DFT results

We ran DFT-PBE on a sheet of HfSnS4 and found that its E$_{vac}$ − E$_{VBM}$ is 6.60 eV.
When a (110)-oriented zinc-blende CdO surface (7.2 Å thick) is calculated with DFT-r2SCAN, the E$_{vac}$ − E$_{VBM}$ is 5.89 eV.
We ran DFT-r2SCAN on NiPdSi in Amm2 and found that its V/N is 12.8 Å³ per atom.
When Sn$_2$Ca$_9$GeO$_3$ in P$\bar{3}$m1, No. 164 is calculated with SevenNet-l3i5 (machine-learned potential), the ΔH$_f$ is -1.61 eV/atom.
When a (11$\bar{2}$0)-oriented AuLuGe surface in P6$_3$mc, No. 186 (8.7 Å thick) is calculated with PET-OMat-S (machine-learned potential), the specific surface energy is 1.17 J/m².
We ran DFT-PBE on ScAlO3 in C2/m and found that its V/N is 11.5 Å³ per atom. In the lab, ScAlO3 (Pnma) shows a volume of 9.30 Å³/atom (283 K, diffraction).
When a (111) slab of purple plague (AuAl$_2$) (13.9 Å thick) is calculated with DFT-PBEsol, the average distance from each atom to its closest neighbor is 2.572 Å, the vertical distance between the film's topmost and bottommost nuclei is 11.74 Å and the minimum interatomic distance is 2.544 Å.
When a (10$\bar{1}$0)-oriented NiCo surface in R$\bar{3}$m, No. 166 (5.6 Å thick) is calculated with DFT-PBEsol, the E$_{vac}$ − E$_F$ is 4.82 eV.
When the $\mathrm{Ge_{B}}$ defect in a sheet of BSb (1 of 16 replaced) is calculated with DFT-PBE, the E$_{vac}$ − E$_{VBM}$ is 4.64 eV.
When the (110) surface of zinc-blende HgSe in F-43m (13.1 Å film) is calculated with r²SCAN+D3(BJ), the E$_{vac}$ − E$_{CBM}$ is 5.00 eV.
We ran PBE+D3(BJ) on a neutral S vacancy (site 2 of 2) in Mo2S2SeTe in P3m1 (24-atom cell) (remark: doubtful) and found that its total spin magnetic moment of the cell is 0.140 μB and its maximum site-projected spin moment is 0.044 μB.
We ran DFT-PBE on HgCd$_4$Te$_5$ in Imm2, No. 44 and found that its V/N is 36.5 Å³ per atom.